DFT results

[r2SCAN+D3(BJ)-ATM+SOC] SnZnS2 (Cm), sheet, 1 layer (remark: doubtful): CBM depth below vacuum = 4.03 eV
[LDA+SOC] VSe2 (R3m), two-dimensional structure, 2-layer stack: WF = 5.77 eV; vs experiment: VSe2 (P-3m1): work function = 5 eV (film, 1 layer, 300 K, synchrotron photoemission)
[DFT-PBEsol] Ga2S2Te, I dopant on a Te site (I_Te) in a sheet, substitution level 1/12: substitution energy E_sub = -0.59 eV
[MS-PBEl] Sc4FeGa, slab model of the (010) surface, ~12 Å thick, indexed on the ordered crystal's axes, outermost Sc replaced by Ti: WF = 3.60 eV
[DFT-r2SCAN] Au2Cu3Zn3 (Pmmm), neutral Au vacancy, 32-atom cell: average outward displacement of the defect's nearest neighbors = -0.065 Å, maximum atomic displacement in the host lattice = 0.154 Å
[PET-OMat-S (machine-learned potential)] Y8IrZn2 (C2/m): lowest optical phonon frequency at Γ (imaginary shown as negative) = 24.27 cm⁻¹
[DFT-HSE06] Ta2V3Mo (R-3m) (remark: doubtful: the average over energy may be far from the value at the Fermi level itself, and can even change the other way): near-Fermi-level density of states (DOS, window half-width ≈ 0.4 eV) = 0.440 states/eV per atom
[EV93] ScAuCuGa (F-43m), (110) surface, 6.7 Å film: WF = 3.54 eV
[DFT-HSE06] Mg2Ir5ZnB2 (P4/mbm), Cu dopant on an Ir site (Cu_Ir) (14-fold site), substitution level 1/20: near-Fermi-level density of states (DOS, window half-width ≈ 0.4 eV) = 0.221 states/eV per atom
[DFT-r2SCAN] Ba2La2NiTe2O12 (R-3), neutral missing O atom (v_O) (next to 1 Te), cell size N_atoms = 38: total magnetic moment per cell = 4 Bohr magnetons, maximum spin magnetic moment on a single atom = 1.690 Bohr magnetons
[SCAN+rVV10] AgC4NH3I (P-1), Al dopant on a C site (Al_C) (site 3 of 4), substitution level 1/16 (remark: doubtful: it includes the strain energy of another functional's geometry): substitution energy E_sub = 1.48 eV
[DFT-r2SCAN] TaMnIrRh (I-4m2), neutral Rh-on-Ir antisite, 32-atom cell (remark: doubtful: it relaxed to a cell whose proportions differ from the given one's by over 8%): near-Fermi-level density of states (DOS, window half-width ≈ 0.4 eV) = 0.481 states/eV per atom, total magnetic moment per cell = 0.000 Bohr magnetons, maximum spin magnetic moment on a single atom = 4.052 Bohr magnetons